ZrPtCoZn [I-4m2]
functional: WC
density of electronic states g(E) within roughly 0.2 eV on either side of the Fermi level: 0.404 states/eV per atom
average Fermi velocity: 4.234 10⁵ m/s
spin polarisation near the Fermi level: 48.94 %
largest atomic spin magnetic moment: 1.036 μB

W8AlB3 [P422]
functional: PET-OMat-S (machine-learned potential)
volume per atom: 13.2 Å³/atom

ScInTe2 [P6_3/mmc]
functional: vdW-DF-cx
calculated band gap Eg: 0.00 eV

La2InFeO6 [R-3]
functional: DFT (PBEsol)
remark: not the ground state; doubtful
reciprocal of the direction-averaged inverse hole effective mass: 1.049 m₀

Y3Ag4InO8 [R-3m]
functional: MACE-MPA-0 (machine-learned potential)
lowest zone-center optical phonon frequency (negative if imaginary): 14.41 cm⁻¹

cubic perovskite strontium metasilicate, 15 GPa
functional: DFT (r2SCAN)
volume per atom: 9.2 Å³/atom
experiment: SrSiO3 (C2/c) at ambient pressure: volume 14.92 Å³/atom (293 K, diffraction)

AlGaV2O8 [Cm]
functional: hybrid DFT (HSE06)
ΔHf: -2.43 eV atom⁻¹

RhPt2Zn4 [I4/mmm]
functional: PET-OMat-S (machine-learned potential)
remark: doubtful: it relaxed to a cell whose proportions differ from the given one's by over 8%
polycrystalline shear modulus in the Voigt-Reuss-Hill approximation: 54.11 GPa
Hill-averaged Young's modulus: 143.7 GPa
C11: 185.5 GPa
C12: 110.5 GPa
C13: 122.0 GPa
C33: 171.2 GPa

HfSnO4 [I41/amd]
functional: r2SCAN+D3(BJ)-ATM
static dielectric constant ε0: 28.4

V8CrW3 [C2/m]
functional: MACE-MPA-0 (machine-learned potential)
bulk modulus B0: 223 GPa

hexagonal magnesium boron nitride, uniaxial [1-100] strain of -1.5%
functional: SCAN0
calculated band gap Eg: 3.39 eV

Ir2CdGa [P4/mmm]
functional: DFT (PBEsol)
density of electronic states g(E) within roughly 0.2 eV on either side of the Fermi level: 0.318 states/eV per atom
average Fermi velocity: 7.472 10⁵ m/s
polycrystalline shear modulus in the Voigt-Reuss-Hill approximation: 74.45 GPa
Hill-averaged Young's modulus: 199.7 GPa
C11: 307.7 GPa
C12: 149.3 GPa

ordered CdS0.2Te0.8 [R3m], uniaxial [1-100] strain of +1.6%
functional: LAK
calculated band gap Eg: 0.84 eV

SrAgZnAl2 [Imm2]
functional: WC
density of electronic states g(E) within roughly 0.2 eV on either side of the Fermi level: 0.494 states/eV per atom

Hg2GeSiAs4 [I-42m]
functional: DFT (r2SCAN)
density of electronic states g(E) within roughly 0.2 eV on either side of the Fermi level: 0.154 states/eV per atom

rubidium tellurite (Rb2TeO3) [P321]
functional: r2SCAN-L
calculated minimum direct energy gap: 3.748 eV